| crystal | space group | case | lab value | theory | remark | result |
|---|---|---|---|---|---|---|
| Hf2P | P-62m | -3% biaxial strain in the (0001) plane | - | DFT (r2SCAN) | - | volume 17.1 Å³/atom |
| In₃AsSb₂ | P3m1 | under biaxial strain of +1.5% in the (0001) plane, other dimensions fixed | - | DFT (PBEsol) | - | mean distance to the nearest neighbour 2.754 Å; shortest distance from In to its first shell of neighbours 2.655 Å; longest distance from In to its first shell of neighbours 2.847 Å |
| RuSi₂ | Fm3̄m | - | - | PET-OMat-S (machine-learned potential) | - | volume 15.3 Å³/atom |
| B₂AlSb₃ | Imm2 | - | - | HSE06@PBE | - | theoretical smallest direct gap 1.143 eV |
| baddeleyite-type NbNO | - | - | volume = 10.65 Å³/atom (diffraction) | PET-OMat-S (machine-learned potential) | - | volume 11.1 Å³/atom |
| Re3S4Cl | P-1 | -3% biaxial strain in the (001) plane | - | DFT-LDA | - | theoretical band gap 0.95 eV |
| perovskite-type Mn₄C | - | keeping the Mn₄N lattice | - | DFT (PBE) | doubtful | density of states within about 0.2 eV of the Fermi level 0.767 states/eV per atom; spin polarisation near the Fermi level 44.05 %; shear modulus (Hill average) 159.0 GPa; Young's modulus (Hill average) 387.0 GPa; elastic constant C11 522.5 GPa; elastic constant C12 80.74 GPa |
| BaO2 | Pnma | - | BaO2 (I4/mmm): volume = 16.33 Å³/atom (diffraction) | DFT (PBE) | doubtful: this method may have relaxed the cell to another structure than the given one | volume 18.1 Å³/atom |
| CdI2-type magnesium iodide | - | +0.8% (0001) biaxial strain | - | HSE03 | - | theoretical smallest direct gap 4.375 eV |
| corundum-type thallium(III) oxide | - | - | - | DFT (PBE) | without LO-TO splitting | highest zone-center phonon frequency 481 cm-1 |
| ordered In₀.₅Al₀.₅N | P3m1 | +0.8% (0001) biaxial strain | - | CHGNet 0.3.0+D3(BJ) (machine-learned potential) | - | volume 13.1 Å³/atom |
| GeSb₂Se₂Te₂ | - | sheet, in-plane uniaxial ε = +2%, ⊥ shortest lattice translation, other dimensions kept constant | - | DFT (r2SCAN) | doubtful | electron affinity 4.11 eV |
| SbTe2 | P-3m1 | - | - | rev-vdW-DF2 | - | volume 31.6 Å³/atom |
| V₃PdCu₃Mg | P4mm | - | - | DFT (PBEsol) | - | volume 13.2 Å³/atom |
| ordered Ga₀.₂₅Al₀.₇₅As | Cm | under +3% shear between [001] and [010] | - | DFT (PBE) | - | mean electron effective mass 0.13 m_e |
| Pt₂CoVSi₄ | Pm | - | - | PET-OMat-S (machine-learned potential) | - | formation energy -0.50 eV/atom |
| ordered MoSSe₀.₅Te₀.₅ | P3m1 | - | - | GW (G0W0 from PBE) | - | theoretical band gap 0.74 eV |
| CoPtCu | P3m1 | on the lattice of CoNiCu | - | DFT (PBEsol) | - | mean distance to the nearest neighbour 2.396 Å; mean distance from the Pt site to its 12 nearest neighbours 2.502 Å |
| LaLuF₆ | P2/m | - | - | DFT (PBEsol) | - | bulk modulus 76 GPa |
| TiTaSi₂ | Pmmm | keeping the TiVSi₂ lattice | - | DFT (PBE) | - | density of states within about 0.2 eV of the Fermi level 0.536 states/eV per atom; mean Fermi velocity 5.241 10⁵ m/s |
| Ga₂InN₃ | P3̄m1 | - | Ga2InN3 (alloy, P63mc): electronic permittivity = 5.48 (film, NIR-UV spectroscopic ellipsometry) | DFT (PBE) | doubtful | mean electronic relative permittivity 9.690; long-wavelength refractive index (mean over directions) 3.113 |
| NbRh | P4/mmm | - | a = 2.842, c = 3.809 Å (diffraction) | DFT (PBE) | - | density 10.25 g/cm³; mean distance to the nearest neighbour 2.800 Å; lattice constant a 2.863 Å; lattice constant c 3.869 Å; mean distance from the Rh site to its 12 nearest neighbours 2.821 Å |
| rock-salt strontium telluride | Fm3̄m | -1.6% (001) biaxial strain | - | DFT (PBE) | - | lowest optical phonon at the zone centre (negative if imaginary) 102.4 cm⁻¹ |
| MgGeO₂ | C2/m | at a pressure of 5 GPa | - | HSE06@PBE | - | theoretical band gap 3.38 eV |
| K2NiF4-type Sr₂MnO₄ | - | - | ordered moment = 2.42 μB (K2NiF4 type, for Mn, along c, neutron diffraction) | r2SCAN+rVV10 | - | largest spin moment on one atom 2.725 μB |
| Ga₃PAsSb | Imm2 | - | - | DFT (PBEsol) | - | volume 23.6 Å³/atom |
| WSSe | Pm | -2.4% (001) biaxial strain | - | PBE+D3(BJ) | - | lowest optical phonon at the zone centre (negative if imaginary) 28.62 cm⁻¹ |
| cubic cesium cadmium chloride | Pm3̄m | - | - | PET-OMat-S (machine-learned potential) | - | bulk modulus 29 GPa |
| In₂AlSb₃ | I4̄m2 | - | - | DFT-LDA | doubtful: the gap is so narrow that the bands may be inverted | hole mass (harmonic mean over directions) 0.048 m_e |
| zirconium molybdate | - | sheet, in-plane uniaxial ε = +3.2%, ⊥ shortest lattice translation, other dimensions kept constant | - | MACE-MPA-0 (machine-learned potential) | - | energy relative to the unstrained cell 5.160 meV/atom; uniaxial stress, positive in tension 1.851 N/m |
| In4PAs3 | I-42m | - | - | GFN1-xTB (tight binding) | - | shear modulus (Hill average) 15.60 GPa; Young's modulus (Hill average) 42.83 GPa; elastic constant C11 70.16 GPa; elastic constant C12 49.09 GPa; elastic constant C13 49.13 GPa; elastic constant C33 69.85 GPa |
| CuCrO2 | C2/m | +2.4% uniaxial strain along [001] | - | DFT (r2SCAN) | - | mean electron effective mass 0.81 m_e |